When L10 NiFe (P4/mmm) (-0.5% uniaxial strain along [100]) is calculated with GGA-PBE, the volume per atom is 11.3 Å3/atom. Experimentally, unstrained NiFe (P4/mmm) has a volume of 11.49 Å³/atom (diffraction).
When barium chloride (BaCl2) (Fm-3m, #225) (on the lattice of SrCl2) is calculated with GGA-PBE, the calculated lowest direct bandgap is 5.635 eV.
We ran mBJ on tantalum pentoxide (Ta2O5) (Pbam, #55) and found that its calculated lowest direct bandgap is 4.261 eV. In experiments on Ta2O5 (Amm2), the band gap is 4.0 eV (powder, diffuse reflectance).
We ran GGA-PBE on a sheet of GaSe (on the lattice of GaS) and found that its electron affinity (EA) is 3.61 eV.
We ran r²SCAN on the cadmium bismuth oxide Cd3BiO8 (R-3m, #166) (remark: doubtful) and found that its electronic DOS in a window of about ±0.4 eV centered on the Fermi energy is 1.272 states/eV per atom.
We ran MACE-MPA-0 (machine-learned potential) on the niobium ruthenium silicide NbRuSi (F-43m, #216) and found that its ΔH_f is -0.42 eV per atom.
We ran MACE-MPA-0+D3(BJ) (machine-learned potential) on In4TeSeS2 (P3m1, #156) and found that its lowest optical-branch frequency at the BZ center (negative for an imaginary mode) is 15.10 cm⁻¹.
We ran GGA-PBEsol on sodium orthovanadate (Na3VO4) (I-42m, #121) (+1.6% biaxial strain in the (001) plane) and found that its lowest optical-branch frequency at the BZ center (negative for an imaginary mode) is 136.6 cm⁻¹, its average ε_∞ is 2.676, its direction-averaged n(0) is 1.636 and its birefringence Δn (n_e − n_o) is -0.007.
When bismuth oxyselenide (Bi2O2Se) (I4/mmm, #139) (+1.5% uniaxial strain along [001]) is calculated with PBE+D3(BJ), the total energy per atom referenced to zero strain is 1.391 meV per atom and the applied uniaxial stress (σ > 0 for tension) is 1.575 GPa.
We ran GGA-PBEsol on HfGe2SiO8 (Cmmm) and found that its directionally averaged hole effective mass (harmonic mean) is 1.685 m₀.
When ordered Mg0.75Cd0.25 (Pm-3m, #221) (+1.6% uniaxial strain along [001]) is calculated with GGA-PBEsol (remark: without LO-TO splitting), the ω_max(Γ) is 253 cm⁻¹.
When the scandium gallium aluminum oxide ScGaAl2O6 (R3, #146) is calculated with LDA (remark: doubtful), the directionally averaged hole effective mass (harmonic mean) is 4.445 m₀.